ThK2Br6 (space group P-31m, No. 162), +2% [11-20] uniaxial strain, lateral dimensions fixed / HSE06+D3(BJ) (remark: without LO-TO splitting) / ω_max(Γ) 180 cm-1
AuFe4Sc (space group F-43m, No. 216) / MACE-MPA-0 (machine-learned potential) / polycrystalline shear modulus in the Voigt-Reuss-Hill approximation 72.74 GPa / VRH Young's modulus 187.7 GPa / C11 235.9 GPa / C12 105.9 GPa / C44 78.43 GPa / polycrystalline Poisson's ratio ν (Hill average) 0.290
ordered Cd0.5Zn0.5S (space group P-4m2, No. 115) / r2SCAN / formation energy per atom -0.87 eV per atom
δ-AuSn (space group P63/mmc) / vdW-DF3-opt1 (remark: without LO-TO splitting) / ω_max(Γ) 152 cm-1
3R-WS2, +2.25% shear, axes [11-20] and [0001] / vdW-DF-cx (remark: without LO-TO splitting) / ω_max(Γ) 431 cm-1; vs experimental value: WS2 (P63/mmc): highest zone-centre phonon 438 cm⁻¹ (at 300 K, by infrared reflectance, on a pressed pellet)
WCd3N4 (space group I-42m, No. 121) / PBEsol / electron effective mass 0.69 mₑ
TiP-type ZrAs, at 5 gigapascals / optPBE-vdW / average volume per atom 20.1 Å³/atom; vs experimental value: ZrAs (P63/mmc) at ambient pressure: volume 20.16 Å³/atom (diffraction)
NiCo3V2 (space group Cmmm, No. 65), at 5 gigapascals / r2SCAN / lattice constant a 3.558 Å / cell parameter along the b axis 10.78 Å / unit-cell edge length c 3.351 Å / ρ_calc 8.719 g/cm³ / average nearest-neighbour interatomic distance 2.419 Å / shortest bond length from Ni to its first coordination sphere 2.444 Å
Nb7Ta2 (space group C2/m, No. 12), +1% (100) biaxial strain / r2SCAN / minimum optical phonon frequency ω_min at the Γ point (imaginary modes negative) 62.18 cm-1
ordered As2Se1.5Te1.5 (space group Cm, No. 8) / r²SCAN+D3(BJ) / shortest bond length from Se to its first coordination sphere 2.503 Å / maximum distance from Se to its first-shell neighbors 3.011 Å
SrPbF6 (space group R-3), +6.75% shear strain between [1-100] and [11-20] / PBEsol (remark: doubtful: the cells may differ in a second way, such as a distortion that only some of them made, so their differences needn't come from the stated change) / ε_s 5.3
ZnPtVLi (space group F-43m, No. 216), constrained to the LiNbPtZn lattice / PBEsol (remark: doubtful: the gap is so narrow that the bands may be crossed or inverted) / theoretical band gap 0.05 eV
SnHf3S8 (space group P2, No. 3) / MS-B86bl / average volume per atom 22.4 Å³/atom
Re2NiO8 (space group P-3m1, No. 164), +3% (0001) biaxial strain / HSE06 / theoretical band gap 5.02 eV
AuGePSe (space group R3m, No. 160) / r2SCAN / theoretical band gap 0.00 eV
Zn3Ba2Si (space group P-6m2, No. 187) / r2SCAN / ρ_calc 4.981 g/cm³ / average nearest-neighbour interatomic distance 2.844 Å / lattice constant a 4.359 Å / unit-cell edge length c 10.11 Å / average distance from the Zn site to its 3 nearest neighbors 2.517 Å